{"formula": "Gd2S3-type Sc2O3", "sg": "Pnma", "xc": "GW (G₀W₀@r²SCAN)", "calculated band gap [eV]": 4.29, "measured": "Sc2O3 (Ia-3): band gap = 6.3 eV"}